With G0W0 with spin-orbit coupling, we obtain for Sr₅Ge₂N₆ (P2₁2₁2₁) a calculated energy gap of 2.95 eV.
With DFT-r2SCAN, we obtain for Zr₅TiN₆ (P6₃/mcm) a calculated energy gap of 0.00 eV.
With DFT-HSE06, we obtain for pyrochlore Nd₂Hf₂O₇ (remark: 4f levels left out) a calculated energy gap of 5.50 eV. Experiment gives it a band gap of 5.0 eV (single crystal, ultraviolet absorption).
Calculations on Zn₂GeSiAs₄ (I4̄) with r2SCAN+rVV10 yield a calculated energy gap of 1.00 eV.